DFT results

1. perovskite sodium manganese trifluoride: PBE+U cell length a 5.830 Å, unit cell dimension b 8.117 Å, lattice parameter c 5.617 Å; vs experiment: a = 5.747, b = 8.004, c = 5.548 Å (diffraction, on the paper's own axes)
2. Al2PAs (R3m), +1% uniaxial strain along [0001]: MS2 V/N 21.8 A^3/atom
3. LaMgGe (I41md): r2SCAN formation energy from the elements -0.65 eV per atom
4. rhombohedral KAsF6 (R-3), +1.5% uniaxial strain along [11-20]: mBJ theoretical band-gap energy 7.94 eV
5. KMo2AgC2 (No. 187): PBE cell length a 3.157 Å, lattice parameter c 10.96 Å, volumetric mass density 6.372 g/cm3, average nearest-neighbor distance 2.323 Å, d_min(K–first shell) 2.906 Å, longest center-to-vertex distance in the K coordination polyhedron 3.157 Å
6. ordered Sn0.75Si0.25O2 (No. 71), +1.5% equibiaxial strain in (001): rigid-ion Morse (force field) strain energy per atom 6.791 meV/atom, half-trace of the in-plane stress tensor (compression negative) 6.371 GPa
7. NaCl-type tin arsenide: PBEsol density of states within about 0.2 eV of the Fermi energy 0.311 states/eV per atom, ⟨vF⟩ 15.12 10⁵ m/s, Voigt–Reuss–Hill shear modulus 35.98 GPa, E_VRH 92.84 GPa, stiffness matrix element C11 162.8 GPa, stiffness matrix element C12 29.17 GPa
8. AuGaTe2 (No. 166), under 2 GPa pressure: PBE+D3 density of states within about 0.2 eV of the Fermi energy 0.478 states/eV per atom, ⟨vF⟩ 8.750 10⁵ m/s
9. Sc4AlN5 (Immm), +4.5% biaxial strain in the (001) plane, other dimensions held: HSE03 theoretical band-gap energy 1.11 eV
10. Cd3PbS2Se2 (No. 6): PBE hole conductivity effective mass (directional harmonic mean) 0.893 m₀
11. TiSnS2Se2, 2D form, both in-plane lattice constants changed by +4.5%: SevenNet-l3i5 (machine-learned potential) strain energy per atom 30.64 meV/atom, mean in-plane stress (σxx + σyy)/2 (negative in compression) 2.511 N/m
12. 1T-SnSe2 (P-3m1): PBE+D3(BJ) B0 35 GPa